{"compound": "Pb3Bi2S6", "space_group": "Cmcm", "method": "HSE06+D3", "lattice constant a [Å]": 4.036, "lattice constant b [Å]": 13.214, "lattice constant c [Å]": 20.436, "measured": "a = 4.09, b = 13.58, c = 20.51 Å (diffraction, on the paper's own axes)"}
{"compound": "GdVO4", "space_group": "I41/amd", "method": "PBE+D3", "bulk modulus [GPa]": 128, "measured": "bulk modulus 114.6 GPa (powder, ultrasonic measurements)"}
{"compound": "lanthanum calcium oxoborate", "space_group": "No. 8", "method": "DFT-PBEsol", "lattice constant a [Å]": 8.109, "lattice constant b [Å]": 15.974, "lattice constant c [Å]": 3.610, "cell angle β [degrees]": 101.38, "measured": "a = 8.168, b = 16.081, c = 3.63 Å (X-ray diffraction, on the paper's own axes)"}
{"compound": "body-centered cubic vanadium metal", "method": "r²SCAN+rVV10", "cohesive energy [eV per atom]": 4.93, "measured": "cohesive energy 123 kcal/mol (bcc, heat of sublimation)"}
{"compound": "ilmenite NiTiO3", "space_group": "R-3", "method": "DFT (LDA)", "highest phonon at Γ with LO-TO splitting [cm⁻¹]": 660}
{"compound": "Ba2CuTeO6", "space_group": "No. 12", "method": "revPBE", "remark": "it relaxed far from the starting structure; in its own antiferromagnetic order", "magnetic moment [μB per atom]": 0.00}
{"compound": "CdI2-type nickel ditelluride", "method": "B3LYP", "volume [Å³ per atom]": 26.1, "measured": "volume 22.94 Å³/atom (diffraction)"}
{"compound": "HfPtSn", "space_group": "No. 216", "method": "DFT (LDA)", "calculated least direct gap [eV]": 1.87}
{"compound": "Sr(NO3)2", "space_group": "Pa-3", "method": "BLYP", "calculated band gap [eV]": 3.74}
{"compound": "Ca2InNbO6", "space_group": "No. 14", "method": "PBE+D3", "static dielectric constant": 29.4, "measured": "Ca(In0.5Nb0.5)O3 (alloy, perovskite): static permittivity 30 (ceramic, microwave frequency)"}
{"compound": "matlockite-type lead bromide fluoride", "method": "BEEF-vdW", "formation energy [eV per atom]": -1.76}
{"compound": "Al2Mo3O12", "space_group": "P21/c", "method": "r²SCAN+D3", "remark": "D3 may have made this false", "static dielectric constant": 6.8}
{"compound": "TiAl3-type VPt3", "method": "PBE0", "lattice constant a [Å]": 3.880, "lattice constant c [Å]": 7.896, "measured": "a = 3.839, c = 7.796 Å (diffraction)"}
{"compound": "cubic aluminum monophosphide", "method": "HSE06+D3", "isotropic shear modulus [GPa]": 51.4, "isotropic Young's modulus [GPa]": 131, "isotropic Poisson's ratio": 0.274, "elastic constant C11 [GPa]": 143, "elastic constant C12 [GPa]": 73.9, "elastic constant C13 [GPa]": 73.9}
{"compound": "Heusler Ni2ZrAl", "method": "r²SCAN+D3", "volume [Å³ per atom]": 13.9}
{"compound": "dicesium carbonate", "space_group": "No. 14", "method": "revPBE", "volume [Å³ per atom]": 24.5, "measured": "volume 21.21 Å³/atom (diffraction)"}
{"compound": "Li3N", "space_group": "P6/mmm", "system": "on the r2SCAN structure", "method": "mBJ", "calculated band gap [eV]": 2.36, "measured": "band gap 2.2 eV (300 K)"}
{"compound": "Tl2Ba2CaCu2O8", "space_group": "I4/mmm", "method": "AM05", "magnetic moment [μB per atom]": 0.00}
{"compound": "Mg3Al2Si3O12", "space_group": "Ia-3d", "method": "LAK", "lattice constant a [Å]": 11.469, "measured": "a = 11.459 Å (pyrope)"}
{"compound": "cubic Laves phase cerium dialuminide", "method": "hybrid DFT (HSE06)", "lattice constant a [Å]": 8.075, "measured": "a = 8.055 Å (cubic Laves, 298 K, X-ray diffraction)"}
{"compound": "Na2Zn3(SeO3)4", "space_group": "No. 15", "method": "PBE0", "formation energy [eV per atom]": -1.24}
{"compound": "rock-salt LaS", "space_group": "Fm-3m", "method": "RPBE", "remark": "without LO-TO splitting", "highest zone-center phonon [cm⁻¹]": 241}
{"compound": "dirhodium trioxide", "space_group": "No. 167", "method": "LAK", "calculated least direct gap [eV]": 1.36, "measured": "Rh2O3 (III, Pbca): band gap 1.2 eV"}
{"compound": "HoAu2", "space_group": "I4/mmm", "method": "DFT-PBEsol", "lattice constant a [Å]": 3.662, "lattice constant c [Å]": 8.888, "measured": "a = 3.676, c = 8.934 Å (CaC2 type)"}
{"compound": "Li2CdGeS4", "space_group": "No. 31", "system": "structure relaxed at the r²SCAN level", "method": "r²SCAN0", "calculated least direct gap [eV]": 4.41, "measured": "band gap 3.15 eV"}
{"compound": "zinc indium telluride", "space_group": "No. 82", "method": "MS2", "volume [Å³ per atom]": 33.5}
{"compound": "orthorhombic La-4310", "space_group": "No. 64", "method": "optB88-vdW", "volume [Å³ per atom]": 12.2, "measured": "volume 12.16 Å³/atom (diffraction)"}
{"compound": "Heusler Ni2MnSn", "method": "MACE-MPA-0 (a learned potential that was trained on PBE), at its own relaxed structure and not DFT's", "formation energy [eV per atom]": -0.17, "measured": "formation enthalpy -119 kJ/mol (give or take 0.03, by high-temperature direct reaction calorimetry)"}
{"compound": "indium orthoniobate", "space_group": "No. 13", "method": "r²SCANh", "calculated least direct gap [eV]": 4.79}
{"compound": "CdI2-type TiCl2", "space_group": "P-3m1", "method": "DFT-PBE", "lattice constant a [Å]": 3.443, "lattice constant c [Å]": 7.099, "measured": "a = 3.561, c = 5.875 Å"}
{"compound": "Zn2Mo3O8", "space_group": "No. 186", "method": "B3LYP", "calculated least direct gap [eV]": 3.29, "measured": "smallest direct gap 1.9 eV (single crystal, photoelectrochemical photocurrent spectrum)"}
{"compound": "ordered scheelite-type bismuth iron molybdate", "method": "HSE06+D3", "remark": "D3 may have made this false", "spin moment of Fe [μB]": 3.87}